Simulation summary

Formula & Symmetry & Case & Method & Remark & Highest zone-center phonon [cm⁻¹] & measured \\
\hline
TlSe-type InGaTe2 & I4/mcm & +2% biaxial strain in the (110) plane & PET-MAD-S 1.6 (machine-learned potential) & without LO-TO splitting & 226 & - \\
hexagonal dicobalt germanide & - & - & r2SCAN & without LO-TO splitting & 322 & - \\
Ni2Cu3 & C2/m & - & HSE06 & without LO-TO splitting & 245 & - \\
triclinic TiCa$_4$N$_4$ & P-1 & - & PBEsol & without LO-TO splitting & 707 & - \\
tetragonal AlCu & P4/mmm & - & r2SCAN & without LO-TO splitting & 260 & - \\
TiCl2 & R3m & - & rVV10 & without LO-TO splitting & 378 & - \\
GeSiC & P3m1 & -2% uniaxial strain along [0001] & r2SCAN & without LO-TO splitting & 765 & - \\
tetragonal Co$_2$CaSi$_2$ & I4/mmm & uniaxially strained by +3% along [110] & r2SCAN & without LO-TO splitting & 389 & - \\
NbIrCo2 & P4/mmm & -1.6% biaxial strain in the (110) plane & PET-OMat-S (machine-learned potential) & without LO-TO splitting & 241 & - \\
orthorhombic SO$_2$ (sulfurous anhydride) & P2$_1$2$_1$2$_1$ & at 8 gigapascals & rVV10 & without LO-TO splitting & 1221 & SO2 (Aea2) at ambient pressure: highest zone-centre phonon = 1322 cm⁻¹ (infrared absorption) \\
cubic AgCu$_4$Au & F-43m & at the lattice parameters of AuCu$_4$In & PET-OMat-S (machine-learned potential) & without LO-TO splitting & 294 & - \\
monoclinic TlKRb$_2$I$_4$ & P2/m & - & PET-MAD-S 1.6 (machine-learned potential) & without LO-TO splitting & 108 & - \\
triclinic Au$_2$BaSiTe$_3$Se & P1 & uniaxially strained by -1.6% along [100] & r2SCAN & without LO-TO splitting & 386 & - \\
rhombohedral lanthanum aluminium oxide & R-3c & -1.5% isotropic strain within the (0001) plane & r2SCAN & without LO-TO splitting & 799 & - \\
SrSbAsO6 & P312 & - & r2SCAN & without LO-TO splitting & 708 & - \\
SC16 aluminium arsenide & - & at the lattice parameters of GaAs & GAM & without LO-TO splitting & 333 & unstrained AlAs (zinc blende, F-43m): highest zone-centre phonon = 363 cm⁻¹ (Raman) \\